Calculated properties

At the r²SCAN level, ZrCuAl (R-3m) shows a formation enthalpy of -0.40 eV per atom.
At the r²SCAN level, LuMnSi (Pnma) shows a magnetisation μ_0M computed with the r²SCAN functional of 0.00 T.
At the r2SCAN+rVV10 level, Rb₃Sb₇ (R3m) shows a density ρ of 4.50 g/cc, a decomposition energy (negative if stable) of 50 meV per atom and an energy of cohesion of 2.52 eV per atom.
At the r²SCAN level, LiPdF4 (I41md) shows an average volume per atom of 11.8 Å3/atom.
At the HSE06 level, strontium metavanadate (SrV₂O₆) (Pmn2₁) shows a calculated band gap of 4.55 eV.
At the r²SCAN level, UNaO₃Br (Cmcm) (spin-restricted) shows an average volume per atom of 19.3 Å3/atom.
According to r2SCAN+rVV10, CrHgF₆ (R3̄) has a magnetic moment per atom of 0.00 μ_B/atom.
According to DD-r2SCANH with spin-orbit coupling, Cs2KGaAs2 (Ibam) has a calculated band gap of 1.77 eV.
When RbMnBr3 (P63/mmc) is measured, the volume is 31.43 Å³/atom (diffraction). According to r2SCAN+U+rVV10, rubidium manganese tribromide (RbMnBr₃) (P6₃/mmc) has an average volume per atom of 30.8 Å3/atom.
According to r²SCAN, Ru₂SrP₂ (I4/mmm) has a density ρ of 6.34 g/cc, an energy of cohesion of 5.28 eV per atom and a N(EF) of 0.31 per eV per atom.
According to r²SCAN, GaNiLa (Pnma) has a bulk elastic modulus of 75 GPa.
At the r²SCAN level, ZnMnThGe₂ (P4₂/mmc) shows an average volume per atom of 18.9 Å3/atom.
At the r²SCAN level, terbium disulfide (TbS₂) (P2₁/c) (remark: 4f moments left out) shows a magnetic moment per atom of 0.00 μ_B/atom.
At the PBE level, BaLi₂RbH₅ (P4/mmm) shows a formation enthalpy of -0.38 eV per atom.
According to PBE, Rh₂Y₃As₂ (R3̄m) has a maximum on-site magnetic moment of 0.33 μ_B, a μ0M of 0.05 T, a modulus of the electron spin polarization P(EF) of 29 % and a magnetic energy difference ΔE = E_other − EFM (lowest-energy other order) of 0.0 meV per magnetic atom.
According to r2SCAN+rVV10, Ra₂TlBr₅ (I4/mcm) has a density ρ of 6.15 g/cc, a decomposition energy (negative if stable) of 74 meV per atom and an energy of cohesion of 3.69 eV per atom.